InAlWS6 [No. 163]; PET-MAD-S 1.6 (machine-learned potential); lowest q = 0 optical phonon frequency ν_opt (minus sign if imaginary): -29.16 cm-1
InAl3N2As2 [No. 160]; MACE-MPA-0 (machine-learned potential) (remark: without LO-TO splitting); highest optical phonon frequency at Γ: 650 cm-1
Ta3RhCo4Ir4 [No. 10]; PET-OMat-S (machine-learned potential); lowest q = 0 optical phonon frequency ν_opt (minus sign if imaginary): 88.05 cm-1
C4H5BrN2O [P-1], at 2 GPa; PET-MAD-S 1.6+D3(BJ) (machine-learned potential); volume per atom: 9 A^3/atom; vs experiment: C4H5BrN2O (P-1) at ambient pressure: volume = 11.53 Å³/atom (293 K, diffraction)
InGaSSe [No. 31], (001) in-plane biaxial strain of -1%; GGA-PBEsol (remark: doubtful: it relaxed to a cell whose proportions differ from the given one's by over 8%); electron effective mass m*: 0.20 m0
InC4O2F2 [No. 2]; HSE; calculated E_gap: 1.9 eV
CuAgN2C2O2 [No. 2], 0% unlike-species pairs, P-1 ordering; DFT-LDA; density of electronic states g(E) within roughly 0.4 eV on either side of the Fermi level: 0.245 states/eV per atom
VNi [No. 38]; SevenNet-0 (machine-learned potential); energy relative to the CsCl-type phase: -118.6 meV atom⁻¹
Cd4Mg3ZnS2Te6 [Cm], +4.5% shear strain between [010] and [100]; HSE; calculated Eg (direct): 1.754 eV
CdPtF6 [No. 163]; r²SCAN (remark: doubtful); hole effective mass (harmonic mean over directions): 6.179 m0
Rh7Sn3 [No. 12], under 9 GPa pressure; r²SCAN; volume per atom: 15 A^3/atom
Al3NAs2 [No. 156]; HSE; calculated E_gap: 0.0 eV
SnPt2S2Se4 [No. 156], -0.75% axial strain in the [0001] direction; rev-vdW-DF2; density of electronic states g(E) within roughly 0.2 eV on either side of the Fermi level: 0.143 states/eV per atom; E_strain: 0.169 meV atom⁻¹; stress along the uniaxial loading direction (positive for tension): -0.187 GPa
Pd3Al [No. 221]; GGA-PBEsol; elastic stiffness c44: 96.43 GPa; νH: 0.350; longitudinal sound velocity vl (polycrystalline): 5.237 km s⁻¹; transverse sound velocity vt of the polycrystalline aggregate: 2.513 km s⁻¹; θD from the mean sound velocity: 347.0 K
Tl2TeS4 [No. 12]; r²SCAN+D3(BJ); E_f: -0.1 eV per atom
GeSc2S2Te2 [No. 44], -0.75% axial strain in the [010] direction; r²SCAN; volume per atom: 25 A^3/atom
SrPdSn2 [No. 63]; r²SCAN; volume per atom: 26 A^3/atom
Co2InAg3Ru4 [No. 38], constrained to the Co2InAg3Cu4 lattice; GGA-PBEsol; magnetic moment per atom: 0.1 μB per atom
corundum-type In2O3, +1.5% shear, axes [0001] and [1-100]; HSE; calculated E_gap: 2.7 eV; vs experiment: unstrained In2O3 (corundum type, R-3c): band gap = 3.0 eV (approximate)
Ta2SnS2Se4 [No. 156]; HSEsol; calculated E_gap: 0.0 eV
Cd5SeTe4 [No. 82]; GGA-PBEsol (remark: doubtful); static εr: 13
Y2ZnSnO6 [No. 12], constrained to the Y2ZnPtO6 lattice; SCAN; calculated E_gap: 3.5 eV
NaCl3 [R-3m], +0.5% uniaxial strain along [1-100]; r²SCAN (remark: doubtful: the cells may differ in a second way, such as a distortion that only some of them made, so their differences needn't come from the stated change); hole effective mass (harmonic mean over directions): 2.416 m0; E_strain: -0.519 meV atom⁻¹; stress along the uniaxial loading direction (positive for tension): 0.222 GPa
CePt [Pm-3m]; rSCAN; density of electronic states g(E) within roughly 0.2 eV on either side of the Fermi level: 2.593 states/eV per atom; mean magnitude of the group velocity on the Fermi surface: 1.959 10⁵ m/s; spin polarization ratio near the Fermi energy: 69.30 %; maximum site-projected spin moment: 0.740 μB